MoSn₁₁Pb₄Te₁₆ [I4/mmm] / HSE06 / calculated energy gap: 0.00 eV
perovskite-type TiAgO₂F / r2SCAN / calculated energy gap: 1.60 eV
InMgCuBaSe₄ [I-4] / r2SCAN / calculated energy gap: 0.77 eV
CsMg2Rh8Ge2As3 [P4/mmm] / r2SCAN / calculated energy gap: 0.00 eV
Na₁₆B₈O₂₁ [P1] / HSE06 / calculated energy gap: 5.29 eV
Ga₂SeS [P321] / HSE06 / calculated energy gap: 2.26 eV
Cd₄Ca₇Sb₄Te₅ [R-3m] / G0W0 with spin-orbit coupling / calculated energy gap: 1.14 eV
Sr₅Li₁₀Ge₄SiO₂₀ [I-4] / HSE06 / calculated energy gap: 6.13 eV
Ta₃Ti₁₀Sc₃Zn₈O₄₀ [Pm] / HSE06 / calculated energy gap: 4.21 eV
Ga₁₀Rb₃Sb₇ [I4₁md] / HSE06 / calculated energy gap: 0.83 eV
ScBa₂Cl₇ [P4₂/m] / HSE06 / calculated energy gap: 5.47 eV
Mg3Al14O24 [Cm] / r2SCAN / calculated energy gap: 5.40 eV
Zn₁₂Mg₅SrN₁₂ [P-31m] / r2SCANh / calculated energy gap: 1.29 eV
AuTa₂Hf [P4/nmm] / r2SCAN / calculated energy gap: 0.00 eV
Ti6C5H [C2/m], no spin / r2SCAN / calculated energy gap: 0.00 eV
K2MgTiO4 [Pca21] / GW (G₀W₀@r2SCAN) / calculated energy gap: 6.79 eV
Ta₇EuO₁₉ [P321] / r2SCAN / calculated energy gap: 0.18 eV
Ca₇H₁₂Cl₂ [P-6] / HSE06 / calculated energy gap: 4.83 eV
Al₅LiSb₄Te₂ [Cm] / HSE06 / calculated energy gap: 1.62 eV
Mg₄CaO₅ [R-3m] / HSE06 / calculated energy gap: 6.02 eV
SnCu₂SeS₂ [Cmc2₁] / r2SCAN / calculated energy gap: 0.00 eV
Ga₂MgLuSrSe₆F [P312] / HSE06 / calculated energy gap: 2.75 eV
N₂O₉S₂ [C2/c] / evGW0 / calculated energy gap: 5.01 eV
In₆S₇ (hexaindium heptasulfide) [P2₁/m] / HSE06 / calculated energy gap: 0.81 eV; vs expt.: band gap = 0.75 eV (intrinsic dark conductivity)